First-principles data

[revPBE] BIBO (bismuth triborate) (remark: it relaxed far from the starting structure): mean atomic volume = 13.0 A^3/atom; vs measured: volume 11.13 Å³/atom (diffraction)
[AM05] monoclinic MnCoNiLi3O6 (#5) (remark: in its own antiferromagnetic order): magnetization M = 0.00 μB/atom
[HSE06 hybrid DFT] triclinic FeGeO6H6 (#1) (remark: in the model cell's axes, which needn't be the real crystal's): elastic constant C11 = 154 GPa, elastic constant C12 = 35.8 GPa, elastic constant C13 = 38.9 GPa, elastic constant C33 = 167 GPa, elastic constant C44 = 39.9 GPa, elastic constant C66 = 42.7 GPa
[CAM-B3LYP] cesium silver antimony chloride double perovskite, on the r2SCAN+rVV10 structure: calculated energy gap = 4.78 eV
[CAM-B3LYP] tetragonal thallium monoselenide, on the r2SCAN+rVV10 structure: calculated E_g (direct) = 3.44 eV; vs measured: smallest direct gap 0.99 eV (in the basal plane, polarised optical measurement)
[DFT (PBEsol)] monoclinic neodymium dititanate (#4): formation energy = -3.37 eV atom⁻¹
[rev-vdW-DF2] Ni3B (Pnma): unit-cell edge length a = 5.155 Å, unit-cell edge length b = 6.607 Å, cell length c = 4.380 Å; vs measured: a = 5.227, b = 6.613, c = 4.39 Å (powder XRD, on the paper's own axes)
[MACE-MPA-0 (a learned potential that was trained on PBE), at its own relaxed structure and not DFT's] tetragonal Nb5Ge3 (#140): mean atomic volume = 16.9 A^3/atom
[HSE06 hybrid DFT] GdAs (Fm-3m): calculated energy gap = 0.00 eV
[MS2] AlB2-type manganese diboride: mean atomic volume = 7.7 A^3/atom; vs measured: volume 7.93 Å³/atom (diffraction)
[r2SCANh] AuBe5-type Ni5Zr: magnetization M = 0.33 μB/atom
[r2SCANh] gray arsenic (#166) (remark: it relaxed far from the starting structure): unit-cell edge length a = 3.578 Å, cell length c = 15.309 Å; vs measured: a = 3.76, c = 10.555 Å (powder, 298 K)
[DFT (PBEsol)] cubic Laves phase Fe2Lu: unit-cell edge length a = 7.004 Å; vs measured: a = 7.222 Å (C15 Cu2Mg type)
[r2SCAN+rVV10] hexagonal Os2Sc (#194): magnetization M = 0.00 μB/atom
[r2SCAN+rVV10] V2AlC MAX phase (P63/mmc): formation energy = -0.60 eV atom⁻¹; vs measured: formation enthalpy -188.3 kJ/mol (298 K, from measured equilibrium temperature)
[r2SCAN meta-GGA] orthorhombic Cu3BiS3 (#19): atomisation energy per atom = 3.55 eV atom⁻¹
[rVV10] vacancy-ordered double perovskite cesium tellurium bromide: unit-cell edge length a = 10.911 Å; vs measured: a = 10.919 Å (cubic)
[optB88-vdW] orthorhombic Sr2Si5N8 (#31): calculated E_g (direct) = 3.24 eV; vs measured: optical gap 4.4 eV (approximate, reflection spectrum)
[BLYP] gadolinium orthoferrite perovskite: calculated energy gap = 0.57 eV; vs measured: band gap 2.21 eV (powder, UV-vis absorption)
[rVV10] hexagonal diiron phosphide: unit-cell edge length a = 5.830 Å, cell length c = 3.450 Å; vs measured: a = 5.864, c = 3.46 Å (C22 type, X-ray diffraction)
[HSE06, corrected for spin-orbit coupling] trigonal calcium iodide (#164): calculated energy gap = 4.67 eV; vs measured: band gap 6.0 eV
[DFT (PBE)] beta-FeB (Pnma): formation energy = -0.38 eV atom⁻¹; vs measured: formation enthalpy -72.8 kJ/mol (orthorhombic, 298 K)
[RPBE] zinc-blende indium phosphide (#216): isotropic modulus of rigidity = 30.6 GPa, E_iso = 77.2 GPa, effective isotropic Poisson ratio = 0.263, elastic constant C11 = 81.5 GPa, elastic constant C12 = 40.8 GPa, elastic constant C13 = 40.8 GPa; vs measured: shear modulus 34 GPa, Young's modulus 95 GPa (polycrystal), Poisson's ratio 0.37 (zincblende, single crystal, 300 K, stress and strain within (111) plane, derived from measured elastic constants, ultrasound velocity), C11 101.1 GPa, C12 56.1 GPa (zincblende, 300 K)
[BEEF-vdW] rock-salt TiN (Fm-3m): P-wave velocity = 9.86 km/s, transverse speed of sound = 5.87 km/s, Debye temperature = 908 K; vs measured: longitudinal speed of sound 9.4 km/s (Brillouin scattering), transverse speed of sound 5.72 km/s (Brillouin scattering), Debye temperature 636 K (B1, calorimetric, computed per mole of metal atoms, not per mole of all atoms, low-temperature specific heat)
[r2SCAN+rVV10] argyrodite-type Ag8SiS6 (#33) (remark: it relaxed far from the starting structure): atomisation energy per atom = 3.53 eV atom⁻¹
[HSE06 hybrid DFT] A-type cerium(III) oxide: calculated E_g (direct) = 2.94 eV; vs measured: band gap 2.4 eV (optical measurement)
[HISS] orthorhombic cesium tin iodide (#62), on the r2SCAN+rVV10 structure (remark: it relaxed far from the starting structure): calculated E_g (direct) = 1.17 eV
[r2SCAN0] NaCl-type lithium iodide: bulk modulus B = 21 GPa; vs measured: bulk modulus 17.2 GPa (rock-salt)
[r2SCAN+rVV10] rhombohedral vanadium(III) chloride (#148): unit-cell edge length a = 6.068 Å, cell length c = 17.268 Å; vs measured: a = 6.012 Å (BiI3 type)
[r2SCAN+rVV10] zinc-blende GaSb (F-43m) (remark: without LO-TO splitting): highest-frequency Γ mode without LO–TO splitting = 227 cm^-1; vs measured: highest zone-centre phonon 226 cm⁻¹ (by Raman scattering, on a bulk sample)
[MS2] hexagonal tungsten carbide: unit-cell edge length a = 2.900 Å, cell length c = 2.830 Å; vs measured: a = 2.907, c = 2.837 Å (hexagonal)
[DFT (PBE)] triclinic InTlP2Se6 (#2) (remark: it relaxed far from the starting structure): formation energy = -0.29 eV atom⁻¹